Computed values

DFT (PBE) run on beta′-AgZn (space group Pm-3m, #221) finished: mean atomic volume = 16.3 Å³ per atom [measured: volume = 15.72 Å³/atom (diffraction)]
r2SCAN meta-GGA run on wurtzite zinc(II) sulfide (space group P63mc, #186), initial structure: wurtzite finished: crystallographic density Dx = 4.130 g/cm^3, avg. NN distance rNN = 2.334 Å, lattice parameter a = 3.806 Å, lattice parameter c = 6.245 Å, shortest distance between zinc and a neighbouring atom = 2.334 Å [measured: density = 4.101 g/cm³ (2H), a = 3.82, c = 6.238 Å (wurtzite)]
MACE-MPA-0 (machine-learned potential) run on Ca2PbP2 (space group P-4m2, #115) finished: mean atomic volume = 26.9 Å³ per atom
CHGNet 0.3.0+D3(BJ) (machine-learned potential) run on LiNbO3 (lithium metaniobate) (space group C2/m, #12), -1.5% (010) biaxial strain finished: ΔE vs. the undeformed cell = 1.214 meV atom⁻¹, mean biaxial stress (tension positive) = -1.132 GPa
PET-OMat-S (machine-learned potential) run on CdHgSe2 (space group P-4m2) finished: Hill-averaged shear modulus GH = 14.09 GPa, Hill Young's modulus EH = 38.05 GPa, single-crystal elastic constant C11 = 66.13 GPa, single-crystal elastic constant C12 = 23.82 GPa, single-crystal elastic constant C13 = 37.12 GPa, single-crystal elastic constant C33 = 52.51 GPa
DFT-LDA run on Sr2TiNbSe6 (space group P-3m1, #164) finished: mean atomic volume = 23.4 Å³ per atom
SevenNet-l3i5 (machine-learned potential) run on IrCoNiSi6 (space group Imm2, #44) finished: formation energy from the elements = -0.46 eV per atom
LDA (VWN) run on HfTi3N4 (space group Cmmm), +2% biaxial strain in the (001) plane, other dimensions held finished: density of states N(E) averaged over approximately EF ± 0.2 eV = 0.449 states/eV per atom
SevenNet-0 (machine-learned potential) run on Ba2MnS3 (space group P-6, #174) (remark: doubtful: it relaxed to a cell whose proportions differ from the given one's by over 8%) finished: mean atomic volume = 37.7 Å³ per atom [measured: Ba2MnS3 (Pnma): volume = 27.66 Å³/atom (293 K, diffraction)]
revPBE run on ordered Ge0.5Si2.5N4 (space group F-43m, #216) finished: calculated min. direct gap = 3.595 eV
SevenNet-0 (machine-learned potential) run on Cs4GaVCl12 (space group R-3m) finished: formation energy from the elements = -1.61 eV per atom
DFT (PBEsol) run on rock-salt TiN (space group Fm-3m), +0.75% uniaxial strain along [111] finished: frequency of the lowest Γ-point optical mode (negative values denote imaginary frequencies) = 529.8 1/cm
DFT (PBEsol) run on ZrN (space group P63/mmc) (remark: doubtful) finished: mean Fermi speed = 5.730 10⁵ m/s
PET-OMAD-S+D3(BJ) (machine-learned potential) run on W4S3Se5 (space group P3m1), P3m1 order with 10% unlike pairs finished: formation energy from the elements = -0.73 eV per atom
DFT (PBEsol) run on anti-Ruddlesden–Popper Ba4As2O (space group I4/mmm, #139), +2.4% biaxial (100) strain at constant perpendicular cell length finished: CBM effective mass = 0.21 m0
optB88-vdW run on WC-type tantalum monoarsenide, +1.5% (0001) biaxial strain finished: density of states N(E) averaged over approximately EF ± 0.2 eV = 0.168 states/eV per atom, mean Fermi speed = 3.694 10⁵ m/s, ΔE vs. the undeformed cell = 5.768 meV atom⁻¹, mean biaxial stress (tension positive) = 3.346 GPa
WC run on antifluorite dipotassium hexachlororhenate (remark: doubtful: it includes the strain energy of another functional's geometry) finished: formation energy from the elements = -1.33 eV per atom [measured: formation enthalpy = -1333 kJ/mol]
PET-OMat-S (machine-learned potential) run on La2FeAlO6 (space group R-3, #148), -1.6% (0001) biaxial strain finished: mean atomic volume = 11.2 Å³ per atom
DFT (PBE) run on MgHfO3 (magnesium hafnate) (space group Cm, #8), constrained to the CdHfO3 lattice finished: CBM effective mass = 0.41 m0
HSE06@PBE run on Ba2ZrPbO6 (space group P4/mmm, #123), +2.4% biaxial (001) strain at constant perpendicular cell length finished: calculated band gap = 1.43 eV
MACE-MPA-0 (machine-learned potential) run on NaNbSeS (space group P-6m2, #187), -2.25% [0001] uniaxial strain, lateral dimensions fixed finished: ΔE vs. the undeformed cell = 3.616 meV atom⁻¹, uniaxial tensile stress (negative in compression) = -2.707 GPa
PBE+U run on MnBi2Te4, sheet finished: highest spin magnetic moment among all atomic sites = 4.606 μB
PET-OMAD-S (machine-learned potential) run on Nb3AsP2 (space group C2, #5), +1.6% (001) biaxial strain finished: ΔE vs. the undeformed cell = 9.199 meV atom⁻¹, mean biaxial stress (tension positive) = 5.517 GPa
LAK run on MnS2 (manganese disulphide) (space group Pa-3, #205) finished: net magnetic moment μ = 1.67 Bohr magnetons per atom